We ran HSE06 hybrid DFT on Nb3AlCN (space group P-3m1) and found that its calculated band gap E_g is 0.00 eV.
When ordered Cs0.5Rb1.5Se (space group P-4m2) is calculated with r2SCAN+D3(BJ), the calculated band gap E_g is 2.07 eV.
When MgPtCuPb intermetallic (space group F-43m) is calculated with PBEsol+SOC, the calculated band gap E_g is 0.00 eV.
We ran SCAN on NbRuIrCo (space group Pmmm) (at 3 GPa) and found that its calculated band gap E_g is 0.00 eV.
When AgGa7 (space group Fm-3m) is calculated with HSE06 hybrid DFT, the calculated band gap E_g is 0.00 eV.
When SnGe2SiO8 (space group Cmmm) is calculated with HSE06 hybrid DFT, the calculated band gap E_g is 3.85 eV.
When ZrAu3 intermetallic (space group I4/mmm) is calculated with HISS, the calculated band gap E_g is 0.00 eV.
We ran DD-RSH-CAM on TiSi3C4 (space group P3m1) (+1.6% uniaxial strain along [0001]) and found that its calculated band gap E_g is 1.52 eV.
We ran PBEsol+D3(BJ) on silver cadmium tin selenide (Ag2CdSnSe4) (space group I-42m) (+4.5% biaxial strain in the (110) plane) and found that its calculated band gap E_g is 0.00 eV.
When magnesium cadmium zinc telluride (Mg6CdZnTe8) (space group P4/mmm) is calculated with HSE06 hybrid DFT, the calculated band gap E_g is 0.00 eV.
When Ga2AlAsSb2 (space group Imm2) is calculated with HSE06 hybrid DFT, the calculated band gap E_g is 0.89 eV.
When lead tin zinc sulfide (PbSn2ZnS4) (space group Cm) is calculated with HLE16, the calculated band gap E_g is 2.02 eV.
We ran r2SCAN-L on TaOBr2I (space group C2/m) and found that its calculated band gap E_g is 1.44 eV.
When Ta2Nb7 intermetallic (space group C2/m) (-1% biaxial strain in the (100) plane) is calculated with HSE12s, the calculated band gap E_g is 0.00 eV.
Experimentally, unstrained SnSe2 (P-3m1) has a band gap of 1.2 eV (300 K, optical absorption). We ran DFT-LDA on 1T-tin(IV) selenide (space group P-3m1) (+3% uniaxial strain along [11-20]) and found that its calculated band gap E_g is 0.22 eV.
When ordered Sn0.25Si0.75 (space group P-6m2) (+1% uniaxial strain along [0001]) is calculated with r2SCAN meta-GGA, the calculated band gap E_g is 0.00 eV.